Calculated properties

PBEsol run on MgZnO2 (space group P4/mmm), 1 + 1 superlattice finished: lattice thermal conductivity at 300 K, averaged over x, y and z = 17.88 W/(m·K), in-plane (⊥ c) lattice thermal conductivity at 300 K = 17.95 W/(m·K), lattice thermal conductivity (κxx + κyy + κzz)/3 at 300 K with one isotope per element = 18.34 W/(m·K)
PET-MAD-S 1.6+D3(BJ) (machine-learned potential) run on AlN (space group P4₂/mnm), (110) plane strained biaxially by -2% finished: lattice thermal conductivity at 300 K, averaged over x, y and z = 239.7 W/(m·K), in-plane (⊥ c) lattice thermal conductivity at 300 K = 205.9 W/(m·K), c-axis component of the lattice thermal conductivity tensor at 300 K = 307.4 W/(m·K), lattice thermal conductivity (κxx + κyy + κzz)/3 at 300 K with one isotope per element = 240.0 W/(m·K); vs measured: unstrained AlN (P63mc): thermal conductivity 180 W/(m K) (ceramic, sintered), thermal conductivity 260 W/(m K) (substrate ceramic); unstrained AlN (wurtzite, P63mc): thermal conductivity 180 W/(m K) (ceramic)
PET-OMAD-S (machine-learned potential) run on ordered Mg₀.₅Zn₀.₅Se (space group P4̄m2), 1:1 superlattice finished: lattice thermal conductivity at 300 K, averaged over x, y and z = 11.77 W/(m·K), in-plane (⊥ c) lattice thermal conductivity at 300 K = 12.40 W/(m·K), c-axis component of the lattice thermal conductivity tensor at 300 K = 10.50 W/(m·K), lattice thermal conductivity (κxx + κyy + κzz)/3 at 300 K with one isotope per element = 12.29 W/(m·K)
PET-OMat-S (machine-learned potential) run on 2H-YCuO₂, (101̄0) plane strained biaxially by -0.8% finished: lattice thermal conductivity at 300 K, averaged over x, y and z = 16.65 W/(m·K), in-plane (⊥ c) lattice thermal conductivity at 300 K = 15.23 W/(m·K), c-axis component of the lattice thermal conductivity tensor at 300 K = 19.50 W/(m·K), lattice thermal conductivity (κxx + κyy + κzz)/3 at 300 K with one isotope per element = 16.79 W/(m·K)
PET-MAD-S 1.6+D3(BJ) (machine-learned potential) run on GaAl₂P₃ (space group I4̄m2) finished: lattice thermal conductivity at 300 K, averaged over x, y and z = 48.66 W/(m·K), in-plane (⊥ c) lattice thermal conductivity at 300 K = 55.21 W/(m·K), lattice thermal conductivity (κxx + κyy + κzz)/3 at 300 K with one isotope per element = 49.76 W/(m·K)
PET-OMat-S (machine-learned potential) run on Li₂MgZnAs₂ (space group P4̄m2), 2:2 superlattice finished: lattice thermal conductivity at 300 K, averaged over x, y and z = 3.966 W/(m·K), in-plane (⊥ c) lattice thermal conductivity at 300 K = 4.521 W/(m·K), c-axis component of the lattice thermal conductivity tensor at 300 K = 2.854 W/(m·K), lattice thermal conductivity (κxx + κyy + κzz)/3 at 300 K with one isotope per element = 4.049 W/(m·K)
PET-MAD-S 1.6 (machine-learned potential) run on zinc-blende InP (space group F-43m) finished: lattice thermal conductivity at 300 K, averaged over x, y and z = 74.43 W/(m·K), lattice thermal conductivity (κxx + κyy + κzz)/3 at 300 K with one isotope per element = 75.19 W/(m·K); vs measured: thermal conductivity 68 W/(m K) (300 K, handbook value)
PBEsol run on TlAsTe₂ (space group R3m) (remark: doubtful) finished: lattice thermal conductivity at 300 K, averaged over x, y and z = 0.906 W/(m·K), in-plane (⊥ c) lattice thermal conductivity at 300 K = 1.004 W/(m·K), c-axis component of the lattice thermal conductivity tensor at 300 K = 0.709 W/(m·K), lattice thermal conductivity (κxx + κyy + κzz)/3 at 300 K with one isotope per element = 0.907 W/(m·K)
PET-MAD-S 1.6 (machine-learned potential) run on ordered Mg₀.₇₅Zn₀.₂₅O (space group Cmmm), (001) plane strained biaxially by -1% finished: lattice thermal conductivity at 300 K, averaged over x, y and z = 20.25 W/(m·K), lattice thermal conductivity (κxx + κyy + κzz)/3 at 300 K with one isotope per element = 21.24 W/(m·K)
PET-MAD-S 1.6 (machine-learned potential) run on ordered AlAs₀.₈Sb₀.₂ (space group I4̄), +0.8% [001] uniaxial strain finished: lattice thermal conductivity at 300 K, averaged over x, y and z = 38.85 W/(m·K), in-plane (⊥ c) lattice thermal conductivity at 300 K = 39.34 W/(m·K), c-axis component of the lattice thermal conductivity tensor at 300 K = 37.88 W/(m·K), lattice thermal conductivity (κxx + κyy + κzz)/3 at 300 K with one isotope per element = 39.31 W/(m·K)
PBEsol run on c-BN finished: lattice thermal conductivity at 300 K, averaged over x, y and z = 908.4 W/(m·K), lattice thermal conductivity (κxx + κyy + κzz)/3 at 300 K with one isotope per element = 1908 W/(m·K); vs measured: thermal conductivity 760 W/(m K) (cubic, 300 K)
PET-OMAD-S (machine-learned potential) run on InGa2Al3P6 (space group P-4m2), at 0.5 GPa finished: lattice thermal conductivity at 300 K, averaged over x, y and z = 26.81 W/(m·K), in-plane (⊥ c) lattice thermal conductivity at 300 K = 31.21 W/(m·K), c-axis component of the lattice thermal conductivity tensor at 300 K = 18.01 W/(m·K), lattice thermal conductivity (κxx + κyy + κzz)/3 at 300 K with one isotope per element = 27.11 W/(m·K)